First-principles data

PBEsol run on PbSnMoO6 (lead tin molybdenum oxide) in No. 149 (remark: doubtful) finished: average high-frequency dielectric constant = 6.551, long-wavelength index of refraction (isotropic average) = 2.559
PBEsol run on wurtzite ZnSe in P63mc, +0.75% biaxial strain in the (0001) plane (remark: doubtful) finished: average high-frequency dielectric constant = 7.265, long-wavelength index of refraction (isotropic average) = 2.695; vs lab value: unstrained ZnSe (F-43m): electronic permittivity 5.9, refractive index 2.61 (at 600 nm)